orthorhombic AgAl₆GaIn₈O₂₄ (Amm2, no. 38) by r2SCANh → E_form -2.26 eV/atom
orthorhombic Cs₂HfS₄Zn (Fddd, no. 70) by r2SCAN+rVV10 → shear modulus 8 GPa, modulus of elasticity 22 GPa
tetragonal AlCdGaSe₄ (I-4, no. 82) by r2SCAN+rVV10 → shear modulus 22 GPa, modulus of elasticity 55 GPa
trigonal As₂Ba₃Ga₄O₁₄ (P321, no. 150) by r2SCAN → density ρ 5.30 g cm⁻³, decomposition energy ΔEd (compound minus competing phases) 98 meV/atom, cohesive energy 4.97 eV/atom
Ba4As2Se (Pnma), neutral Se vacancy by r2SCAN → change in net spin moment caused by a single vacancy 0.00 μB
monoclinic C₅Ti₆ (C2/m, no. 12) by r2SCAN → elongation ratio of the Wulff shape 1.01, Wulff shape flatness 1.01, proportion of the equilibrium particle surface occupied by the dominant facet type 64 %, weighted surface energy γ̄ (Wulff shape) 2.02 J/m2, E_form (5 nm NP) -0.778 eV/atom, sphericity (Wulff construction) 0.82
hexagonal Se₂Ta (P-62c, no. 190), (0001) surface by r2SCAN+rVV10 → surface energy γ 0.16 J/m2
orthorhombic BaS₃Th (Pnma, no. 62), start: r²SCAN by GW (G₀W₀@r2SCAN) → calculated band gap Eg 2.77 eV
TaW2Pt (P4/nmm), (001) surface by r2SCAN → surface energy γ 2.19 J/m2
Sr11HgZn24O36 (P2/m) by HSE06 → E_form -1.82 eV/atom
tetragonal CdTc₂Ti₃ (P4/mmm, no. 123) by r2SCAN → minimum site-exchange energy of two unlike atoms 1.18 eV
tetragonal Ga₂N₇Zr₇ (P4/nmm, no. 129) by LDA → bulk modulus 202 GPa
orthorhombic HgTe (Pnnm, no. 58) by r2SCAN+rVV10 → total magnetic moment per atom 0.00 μB per atom
Na15Sc7Ir8O30 (C2/m) by HSE06 → calculated direct band gap 3.56 eV, calculated band-gap energy (incl. SOC) 3.50 eV, density ρ 6.62 g cm⁻³, decomposition energy ΔEd (compound minus competing phases) 6 meV/atom
monoclinic Ga₃InSe₅ (C2, no. 5) by r2SCAN+rVV10 → shear modulus 17 GPa, modulus of elasticity 42 GPa
rhombohedral CaK₂O₈S₂ (R-3m, no. 166), ion: Mn2+, site: Ca by a hybrid's calculation of manganese's light (HSE06 ΔSCF on r2SCAN+U's structure, scaled to measurement) → luminescence energy of divalent manganese 2.27 eV
monoclinic PaTe₃ (P2₁/m, no. 11), (001) surface by vdW-DF-cx → surface energy γ 0.21 J/m2
cubic Co₂FeMn (Fm-3m, no. 225), (210) surface by r2SCAN → electron work function 4.12 eV
cubic CSi (Pa-3, no. 205), (211) surface by r2SCAN → surface energy γ 1.86 J/m2; vs measured: CSi (phase not stated): mean surface energy = 2.8 J/m² (ceramic)
monoclinic N₃O₇Ti₆ (Cm, no. 8), (10-1) surface by r2SCAN → surface energy γ 1.14 J/m2
cubic PtRbTe (P2₁3, no. 198) by r2SCAN → shear modulus 13 GPa, modulus of elasticity 35 GPa
triclinic BIr₈Zn₂₄ (P-1, no. 2) by r2SCAN → total magnetic moment per atom 0.00 μB per atom
rhombohedral Cs₂Pd₃ (R-3m, no. 166) by r2SCAN → mean atomic volume 33.7 Å³/atom
hexagonal ordered PdTe₁.₅Se₀.₅ (P6₃mc, no. 186) by r2SCAN → density ρ 7.74 g cm⁻³, decomposition energy ΔEd (compound minus competing phases) 27 meV/atom, cohesive energy 3.23 eV/atom, density of states at the Fermi energy 0.42 per eV per atom